Computed values

crystal & space group & case & method & remark & result & measured \\
\hline
rock-salt aluminum nitride & - & (110) face, 8.6 Å film & SCAN & doubtful: it includes the strain energy of another functional's geometry & surface energy 3.5 J/m² & - \\
Li2NbO6Ta & R-3 & (11-20) face, 5.2 Å film & AM05 & - & electron affinity 3.5 eV & - \\
AsPSnZn & Cc & neutral interstitial O, 32-atom cell & r2SCAN+D3(BJ)-ATM & - & calculated widest gap near the Fermi level 0.824 eV; calculated gap between filled and empty levels 0.824 eV & - \\
AlGaN3Sc & I4mm & - & GGA-PBE & - & lattice constant a 3.079 Å; lattice constant c 12.73 Å; density 5.055 g/cm³; mean distance to the nearest neighbour 2.043 Å; mean distance from Ga to its 6 nearest neighbours 2.162 Å & - \\
NbS4W & Cm & - & PBE+D3(BJ) & - & lattice constant a 11.93 Å; lattice constant b 3.232 Å; lattice constant c 5.616 Å; density 6.293 g/cm³; mean distance to the nearest neighbour 2.418 Å; β of the conventional cell 99.18 ° & - \\
In2Ga2As3Sb & R3m & (11-20) surface, 6.4 Å film & r²SCAN & doubtful: it includes the strain energy of another functional's geometry & surface energy 0.6 J/m² & - \\
CoFe & - & slab model of the (010) surface, about 10 Å thick ({110} on the underlying cubic axes) & GGA-PBE & - & density of states within about 0.2 eV of the Fermi level 0.837 states/eV per atom; spin polarisation near the Fermi level -59.98 %; largest spin moment on one atom 2.857 μB & - \\
BiSbSnTe4 & - & substitutional In impurity at the Sn site in a sheet, 1 in 4 & PET-OMat-S (machine-learned potential) & - & substitution energy 0.0 eV & - \\
cuprostibite (dicopper antimonide) & - & substitutional Pb impurity at the Sb site, 25% Pb & r2SCAN+SOC & - & density of states within about 0.4 eV of the Fermi level 0.297 states/eV per atom & - \\
BaPd2PSb & P4mm & - & GGA-PBEsol & - & volume 22 Å³ per atom & - \\
PtNiTe2 & R3m & neutral Ni-on-Pt antisite, under +1.5% of biaxial strain in the (0001) plane, 28-atom cell, from the pure elements & GGA-PBE & doubtful: it includes the strain energy of another functional's geometry & formation energy 0.3 eV & - \\
Cl8GePb2Sn & P2/m & - & GGA-PBEsol & - & volume 26 Å³ per atom & - \\
InO3Sc & R-3 & - & MACE-MPA-0 (machine-learned potential) & - & elastic constant C44 70.23 GPa; Poisson's ratio (Hill average) 0.310; longitudinal speed of sound in a polycrystal 6.843 km/s; transverse speed of sound in a polycrystal 3.591 km/s; elastic Debye temperature 513.4 K & - \\
BrClNi & R3m & 2D sheet, 2 layers & PBE+D3(BJ) & - & mean distance to the nearest neighbour 2.445 Å; height between the outermost atoms 8.606 Å & - \\
AlAs3Ga2In3P3 & P31m & (10-10) face, 12.3 Å film & HSE06@PBE & - & calculated smallest direct gap 1.600 eV & - \\
SnPtS2Se2 & P2/m & sheet, 1 layer & LDA & - & electron affinity 4.8 eV & - \\
CGeSi2 & P3m1 & substitutional P impurity at the Ge site, 1 in 9 & PET-OMAD-S (machine-learned potential) & - & substitution energy -1.0 eV & - \\
S2Se4Sn3 & R3 & 2D sheet, 1 layer & r2SCAN+D3(BJ) & doubtful & ionization potential 6.6 eV & - \\
Cr2Se2Te & R3m & 2D sheet, 3 layers & rev-vdW-DF2 & - & largest spin moment on one atom 3.021 μB & - \\
CaBe2As2 & P-3m1 & neutral As vacancy, 45-atom cell & GGA-PBE & - & calculated widest gap near the Fermi level 0.926 eV; calculated gap between filled and empty levels 0.000 eV & - \\
BC7Cs & Amm2 & substitutional P impurity at the C site (site 2 of 5), 3.57% P & PBE+D3(BJ) & - & calculated widest gap near the Fermi level 0.386 eV; calculated gap between filled and empty levels 0.000 eV & - \\
C3NbTa2 & Immm & - & GGA-PBE & - & lattice constant a 3.166 Å; lattice constant b 4.479 Å; lattice constant c 9.503 Å; density 12.10 g/cm³; mean distance to the nearest neighbour 2.232 Å; shortest distance between two atoms 2.230 Å & - \\
NiRu & P4/mmm & - & vdW-DF-cx & - & density of states within about 0.2 eV of the Fermi level 1.337 states/eV per atom; mean Fermi velocity 3.829 10⁵ m/s & - \\
orthorhombic magnesium silicon nitride & Pna21 & (010) face, 16.2 Å film & HSE06@PBE & - & calculated smallest direct gap 4.583 eV & MgSiN2 (Pna21): smallest direct gap = 6.35 eV (film, optical transmittance) \\
CuFe2Ni & P4/mmm & (110) face, 3.6 Å film & GGA-PBE & - & mean distance to the nearest neighbour 2.420 Å; distance between the film's outermost nuclei 1.718 Å; shortest distance between two atoms 2.400 Å & - \\
rock-salt cesium chloride & - & - & HSE & - & calculated band gap 6.1 eV & CsCl (CsCl type, Pm-3m): band gap = 8.3 eV (mostly low-temperature values) \\
GaAlPSb & R3m & (11-20) surface, 4.1 Å film & GGA-PBE & - & calculated smallest direct gap 1.696 eV & - \\
low cristobalite (silica) & - & (001) face, 5.3 Å film & HSE06@PBE & - & calculated band gap 5.2 eV & bulk SiO2 (amorphous): band gap = 8.9 eV (approximate) \\
Al2NbRu4Ti & R-3m & neutral Al vacancy defect, 32-atom cell, from the pure elements & MACE-MPA-0 (machine-learned potential) & - & formation energy 4.4 eV & - \\
Pb2SSe & P4/mmm & (110) surface, 6.0 Å film & HSE06@PBE & - & ionization potential 4.8 eV & - \\
HfMoO5 & Cm & (010) face, 7.7 Å film & r²SCAN & - & electron affinity 4.9 eV & - \\
Al2NP & P3m1 & - & revPBE+D3(BJ) & doubtful: it includes the strain energy of another functional's geometry & formation energy -0.7 eV per atom & - \\